First-principles data

## ordered In<sub>0.5</sub>Ga<sub>0.5</sub>P<sub>0.5</sub>As<sub>0.5</sub> (space group P3m1)
SevenNet-l3i5 (machine-learned potential) results
volume: 25.2 Å³ per atom

## AlInPt (space group F-43m)
PET-OMat-S (machine-learned potential) results
volume: 20.1 Å³ per atom

## TaTiSiGe (space group Pmm2), under uniaxial strain of -2% in the [010] direction
DFT (PBEsol) results
volume: 15.4 Å³ per atom

## Re<sub>2</sub>Si (space group I4/mmm)
DFT (PBE) results
volume: 13.7 Å³ per atom

## ordered Al<sub>0.75</sub>In<sub>0.25</sub>P (space group P-43m), ε<sub>biax</sub> = -0.5% in the (001) plane
DFT (PBEsol) results
volume: 21.5 Å³ per atom

## ordered In<sub>0.75</sub>Ga<sub>0.25</sub>P<sub>0.25</sub>As<sub>0.75</sub> (space group Pmm2)
PET-OMAD-S (machine-learned potential) results
volume: 26.1 Å³ per atom

## GeSi<sub>2</sub>O<sub>6</sub> (space group C222), ε<sub>biax</sub> = +2% in the (100) plane
PET-OMat-S (machine-learned potential) results
volume: 15.2 Å³ per atom

## Mo<sub>2</sub>TaCN<sub>2</sub> (space group Cm), ε<sub>biax</sub> = -1.6% in the (100) plane
PET-OMat-S (machine-learned potential) results
volume: 10.3 Å³ per atom

## BiMgSr<sub>2</sub>O<sub>6</sub> (space group Fm-3m)
DFT (r2SCAN) results
volume: 13.6 Å³ per atom

## graphite (C) (space group P63/mmc)
rVV10 results
volume: 8.9 Å³ per atom
expt.: volume = 8.82 Å³/atom (diffraction)

## SnPbSb<sub>2</sub> (space group R3m)
PBE+D3(BJ) results
volume: 40.0 Å³ per atom

## SrAl2Si2 (space group P-3m1)
DFT (PBE) results
volume: 22.8 Å³ per atom

## SnGe<sub>2</sub>S<sub>3</sub> (space group Cm)
DFT (PBE) results
remark: doubtful: it relaxed to a cell whose proportions differ from the given one's by over 8%
volume: 22.5 Å³ per atom

## PtLa<sub>2</sub>O<sub>4</sub> (space group I4/mmm)
DFT (PBEsol) results
volume: 14.8 Å³ per atom

## ZrS2 (space group P21/c), -2.4% biaxial strain in the (001) plane
GFN1-xTB (tight binding) results
volume: 20.8 Å³ per atom

## Ge<sub>2</sub>ScGaS<sub>5</sub> (space group P3m1), at 4 GPa
rev-vdW-DF2 results
volume: 18.6 Å³ per atom

## Cu5Ta3 (space group P-6m2)
SevenNet-0 (machine-learned potential) results
volume: 14.6 Å³ per atom

## ordered HfSn<sub>0.5</sub>Si<sub>0.5</sub>O<sub>4</sub> (space group I-4m2), ε<sub>biax</sub> = +1.5% in the (100) plane
DFT (r2SCAN) results
volume: 12.1 Å³ per atom

## Al<sub>2</sub>CuCo (space group P-6m2)
PET-OMat-S (machine-learned potential) results
volume: 12.9 Å³ per atom

## ordered W<sub>0.25</sub>Mo<sub>0.75</sub>Te<sub>2</sub> (space group P-6m2)
r2SCAN+rVV10 results
volume: 25.7 Å³ per atom

## Si<sub>4</sub>Ge<sub>3</sub>C (space group P-43m)
SCAN results
volume: 18.0 Å³ per atom

## LuLiH2F2 (space group R3m)
optB88-vdW results
volume: 12.1 Å³ per atom

## ordered Ga<sub>0.25</sub>Al<sub>0.75</sub>N (space group P-43m), at 8 GPa
PBEsol+D3 results
volume: 10.3 Å³ per atom

## MoW<sub>2</sub>Zr (space group P2/m)
DFT (PBE) results
volume: 17.1 Å³ per atom